First-principles data

formula, space group, case, experiment, theory, mean atomic volume [Å3/atom]
LuSF, No. 63, -, LuSF (R-3m): volume 18.72 Å³/atom (diffraction), PBE, 20
TmNi4B4 (thulium nickel boride), No. 137, -, -, PBE, 10
Li4CaBi2, R-3m, -, -, PBE, 23
Na8Cd3S7 (sodium cadmium sulfide), No. 8, -, -, r²SCAN, 24
Pt13Sn3, Im-3m, -, -, PBE, 16
RaBaTe4 (radium barium telluride), No. 97, -, -, r²SCAN+rVV10, 40
SrHfN2 (strontium hafnium nitride), No. 129, -, -, HSE06, 17
YPd2Bi, Fm-3m, -, -, r²SCAN, 20
Cs6Na2Te, Fm-3m, -, -, PBE, 88
Hf4Os7Ge6 (hafnium osmium germanide), No. 229, -, -, PBE, 16
CeB3CN3, P-62c, -, -, PBE, 9
Rb2ZrSe3 (rubidium zirconium selenide), No. 63, -, -, PBE, 36
YWO3N, No. 7, -, -, r²SCAN+rVV10, 12
TlYI4, P21/c, -, -, r²SCAN, 48
LiSmSe2 (lithium samarium selenide), No. 166, -, -, r²SCAN+rVV10, 24
NaBF4, No. 152, -, NaBF4 (Cmcm): volume 12.11 Å³/atom (diffraction), r²SCAN, 12
CsCuF3, I4/mcm, -, -, HSE06, 17
Ti4Al3 intermetallic, No. 191, -, -, r²SCAN, 16
RbBaCoF6 (rubidium barium cobalt fluoride), No. 216, -, -, r²SCAN+U, 15
Cs2AgCl4 (cesium silver chloride), No. 139, -, -, HSEsol, 32
Ba2CaAs2 (barium calcium arsenide), No. 72, -, -, PBE, 36
Y2Co3, Cmce, no spin, -, r²SCAN, 17
TaNiGa, F-43m, -, -, r²SCAN+rVV10, 15
Eu4IrPt3 intermetallic, No. 25, -, -, r²SCAN, 24
Pa3U intermetallic, No. 139, -, -, PBE, 24
Li2Yb3ZnSn3 intermetallic, No. 187, -, -, r²SCAN, 23
La2Rh9B6 (lanthanum rhodium boride), No. 191, -, -, r²SCAN, 14
Cs2NbSbO6, No. 12, -, -, r²SCAN, 18
Mn3FeAs2 (manganese iron arsenide), No. 115, -, -, r²SCAN, 15
BaSb2O6, No. 162, -, "volume 15.59 Å³/atom (294 K, diffraction)", r²SCAN, 16
EuHfO3 (europium hafnium oxide), No. 167, -, -, r²SCAN, 14
KLi2AlF6 (potassium lithium aluminum fluoride), No. 176, -, -, r²SCAN, 13